Calculated properties

antiperovskite Cu4N [Pm-3m] by r2SCAN meta-GGA → volume 11.2 Å³ per atom
Cd4SnSe5 [I-4] by GGA-PBEsol → volume 29.9 Å³ per atom
Ru7Ge4 [Imm2] by MACE-MPA-0 (machine-learned potential) → volume 14.5 Å³ per atom
BaMoAsO6 [P-31c] by r2SCAN meta-GGA → volume 14.5 Å³ per atom
RbTlAg2Te2 [P-3m1], P-3m1 ordered phase, 62% dissimilar pairs by r2SCAN meta-GGA → volume 32.5 Å³ per atom
Au3Sn [Pmmn] by HSE06 hybrid DFT → volume 19.1 Å³ per atom
Na3Tl3Ga2N6 [P-6] by r2SCAN meta-GGA → volume 15.6 Å³ per atom
C6HCl2N3O6 [C2] by HSE06+D3 → volume 13.8 Å³ per atom
Os3O6Br5Cl [Fmm2], -1% uniaxial strain along [100] by rev-vdW-DF2 → volume 20.6 Å³ per atom
Sc4GaC2Pb [P-6m2] by HSE06 hybrid DFT → volume 18.0 Å³ per atom
indium antimonide [P42/mnm] by GGA-PBEsol → volume 36.7 Å³ per atom; vs observed: InSb (F-43m): volume 34.12 Å³/atom (diffraction)
L10 VRh by r2SCAN meta-GGA → volume 13.4 Å³ per atom; vs observed: volume 13.58 Å³/atom (diffraction)
Al5Ga2P6As [R3m] by SevenNet-l3i5 (machine-learned potential) → volume 21.1 Å³ per atom
Hf2CN4 [P-3m1], (0001) in-plane biaxial strain of +1% by DFT-LDA → volume 12.0 Å³ per atom
Zr3Pt4Sb4 [I-42m] by GGA-PBEsol → volume 22.8 Å³ per atom
C2H5N3O3 [Cc], at 3 GPa by r2SCAN+D3(BJ) → volume 7.3 Å³ per atom; vs observed: C2H5N3O3 (Cc) at ambient pressure: volume 8.42 Å³/atom (77 K, diffraction)
Ag2HgSiSe2Te2 [Pm], [001] axis strained uniaxially by -1.2% by GGA-PBEsol → volume 27.6 Å³ per atom
Ag7Zn3 [C2/m], -1% biaxial strain in the (001) plane by r2SCAN meta-GGA → volume 16.2 Å³ per atom
rock-salt SrO [Fm-3m] by PET-OMat-S (machine-learned potential) → volume 17.6 Å³ per atom; vs observed: volume 17.01 Å³/atom (diffraction)
In5PAs4 [R-3m] by GFN1-xTB (tight binding) → volume 19.5 Å³ per atom
In5As2P2Sb [P1], P1 ordered phase, 56% dissimilar pairs by HSE06 hybrid DFT → volume 28.4 Å³ per atom
Y3AlO6 [R3] by r2SCAN meta-GGA → volume 12.6 Å³ per atom
ZrW2NbC4 [C2/m] by GGA-PBEsol → volume 11.0 Å³ per atom
downeyite (selenium dioxide), [100] axis strained uniaxially by -2.4% by rev-vdW-DF2 → volume 14.6 Å³ per atom; vs observed: unstrained SeO2 (P42/mbc): volume 14.65 Å³/atom (173 K, diffraction)
NbVBr6 [Fm-3m], at 2 GPa by PET-OMat-S (machine-learned potential) → volume 33.3 Å³ per atom
YGe3 [Cmcm] by HSE06 hybrid DFT → volume 20.5 Å³ per atom
Cs2Rb2KCuSb2 [R-3m] by GGA-PBEsol → volume 39.6 Å³ per atom
magnesium boron nitride [P4/mmm], [001] axis strained uniaxially by +1.5% by PET-OMat-S (machine-learned potential) → volume 11.0 Å³ per atom; vs observed: unstrained Mg3BN3 (P63/mmc): volume 12.46 Å³/atom (diffraction)
Hf2MnIr2NiAl2 [P-4m2] by r2SCAN meta-GGA → volume 14.7 Å³ per atom
C20H8S2 [P21/c], at 4.5 GPa by r2SCAN+D3(BJ)-ATM → volume 8.9 Å³ per atom; vs observed: C20H8S2 (P21/c) at ambient pressure: volume 10.75 Å³/atom (173 K, diffraction)
Zr2NbNi4Si4 [Imm2] by GGA-PBEsol → volume 13.6 Å³ per atom
Cs3RhF6 [C2/m], [010] axis strained uniaxially by +2% by r2SCAN meta-GGA → volume 21.4 Å³ per atom